- HgInPSe [R3m]: LDA enthalpy of formation -0.24 eV atom⁻¹
- InGa<sub>2</sub>Sb<sub>2</sub>As [No. 44]: GGA-PBEsol Debye temperature Θ<sub>D</sub> from the average sound velocity 249.9 K
- Zn<sub>2</sub>GeTe<sub>4</sub> [No. 121]: rev-vdW-DF2 enthalpy of formation -0.24 eV atom⁻¹
- Hf<sub>2</sub>CSi [No. 31]: PET-OMat-S (machine-learned potential) bulk modulus B 129 GPa
- Y<sub>2</sub>HfC<sub>3</sub> [No. 139]: MACE-MPA-0 (machine-learned potential) (remark: without LO-TO splitting) highest phonon wavenumber at q = 0 (without LO–TO splitting) 549 cm-1
- GeO2 [P21/c]: DD-r2SCANH theoretical direct gap E<sub>g</sub>,dir 7.842 eV [measured: GeO2 (rutile, P42/mnm): band gap = 4.6 eV]
- OsHBr<sub>6</sub> [No. 12], at 4 GPa: TPSSh theoretical electronic band gap 0.76 eV
- In<sub>2</sub>GaTe<sub>3</sub> [No. 164], +1% biaxial strain in the (0001) plane: r²SCAN (0001) out-of-plane strain -1.119 %
- Hf<sub>2</sub>Ta<sub>3</sub>VC<sub>6</sub> [No. 156]: PET-OMAD-S (machine-learned potential) elastic modulus C<sub>44</sub> 214.1 GPa, ν<sub>H</sub> 0.236, polycrystalline P-wave velocity 6.333 km s⁻¹, v<sub>t</sub> (polycrystal) 3.721 km s⁻¹, Debye temperature Θ<sub>D</sub> from the average sound velocity 553.0 K
- alpha-Al<sub>4</sub>SiC<sub>4</sub>, +1.5% uniaxial strain along [11-20]: GGA-PBEsol static relative permittivity 16.0
- PdIn [No. 194]: WC (remark: doubtful) mean magnitude of the group velocity on the Fermi surface 8.704 10⁵ m/s
- MgBeZn<sub>2</sub>Te<sub>4</sub> [No. 160]: r²SCAN enthalpy of formation -0.62 eV atom⁻¹
- Rb3K2AgBiSb [R3m]: GGA-PBEsol (remark: doubtful) static relative permittivity 14.4
- PbSnTe2 [R3m], +1.2% uniaxial strain along [1-100]: r2SCAN+rVV10 theoretical direct gap E<sub>g</sub>,dir 1.160 eV
- ordered HfAuIn<sub>0.25</sub>Ga<sub>0.75</sub> [No. 215]: HSE density 12.20 g/cm^3, mean NN distance 2.707 Å, unit cell dimension a 6.286 Å, mean separation ⟨d⟩ between indium and its 4 closest neighbors 2.766 Å, mean separation ⟨d⟩ between gallium and its 4 closest neighbors 2.708 Å
- In<sub>2</sub>O<sub>3</sub> [No. 12], +3% uniaxial strain along [100], other dimensions held: r²SCAN (remark: without LO-TO splitting) highest phonon wavenumber at q = 0 (without LO–TO splitting) 603 cm-1 [measured: unstrained In2O3 (cubic bixbyite, Ia-3): highest zone-centre phonon = 636.2 cm⁻¹ (single crystal, 10 K, Raman spectroscopy)]
- BeZn<sub>4</sub>S<sub>4</sub>Te [No. 160]: LDA (remark: doubtful: it includes the strain energy of another functional's geometry) enthalpy of formation -0.75 eV atom⁻¹
- TlCl<sub>2</sub>Br [No. 8], at 1.5 GPa: PBEsol+D3(BJ) theoretical direct gap E<sub>g</sub>,dir 1.652 eV
- Fe<sub>6</sub>Co<sub>3</sub>Si<sub>2</sub>Ge [No. 12]: GGA-PBEsol (remark: doubtful: it relaxed to a cell whose proportions differ from the given one's by over 8%) near-Fermi-level density of states (DOS, window half-width ≈ 0.4 eV) 0.974 states/eV per atom, spin polarization near the Fermi level -41.81 %, maximum phonon frequency at Γ (simulation cell) 353.5 cm-1, maximum site-projected spin moment 2.163 Bohr magnetons, energy relative to the composition-weighted average of Fe<sub>2</sub>CoGe and Fe<sub>2</sub>CoSi in their P4/mmm forms 2.508 meV atom⁻¹
- KTlSeS [Ima2], +2.25% uniaxial strain along [010], other dimensions held: GLLB-SC theoretical electronic band gap 2.51 eV
- ordered Zr<sub>0.25</sub>Ti<sub>0.75</sub>Te<sub>2</sub> [No. 166]: rVV10 (remark: doubtful) near-Fermi-level density of states (DOS, window half-width ≈ 0.4 eV) 0.516 states/eV per atom
- Pb<sub>3</sub>ZnS<sub>2</sub>Te<sub>2</sub> [No. 160]: r²SCAN atomic volume 35.7 Å³/atom
- Rb4HCl3 [Pm-3m]: HSE (remark: doubtful: it includes the strain energy of another functional's geometry) energy relative to the composition-weighted average of RbCl and RbH in their Fm-3m forms 15.67 meV atom⁻¹
- Ta2CSe2 [C2/m]: BEEF-vdW near-Fermi-level density of states (DOS, window half-width ≈ 0.4 eV) 0.213 states/eV per atom